Calculated properties

According to r2SCAN meta-GGA, CoFe$_{3}$Nb$_{2}$ (space group No. 166) (remark: doubtful) has a mean atomic volume of 13.6 Å^3/atom.
According to DFT (PBEsol), zinc-blende MgSe (space group No. 216) has a mean atomic volume of 26.1 Å^3/atom.
According to MACE-MPA-0 (machine-learned potential), CdInScSe$_{3}$ (space group No. 63) has a mean atomic volume of 26.8 Å^3/atom.
At the OFR2 level, TaPt2 (space group Cmcm) (+0.75% uniaxial strain along [100]) shows a mean atomic volume of 16.0 Å^3/atom. As measured, unstrained TaPt2 (Cmcm) has a volume of 15.90 Å³/atom (diffraction).
According to PET-OMat-S (machine-learned potential), Zn$_{2}$CdMgS$_{4}$ (space group No. 8) (biaxial ε$_{∥}$ = +0.8%, (001) plane) has a mean atomic volume of 22.5 Å^3/atom.
At the DFT (PBEsol) level, TiW$_{2}$SiC$_{4}$ (space group No. 156) (biaxial ε$_{∥}$ = -1%, (0001) plane) shows a mean atomic volume of 11.9 Å^3/atom.
According to PET-OMat-S (machine-learned potential), YScCdAg (space group F-43m) has a mean atomic volume of 23.3 Å^3/atom.
At the PET-OMAD-S (machine-learned potential) level, AlGaP$_{2}$ (space group No. 160) (biaxial ε$_{∥}$ = -0.75%, (0001) plane) shows a mean atomic volume of 20.1 Å^3/atom.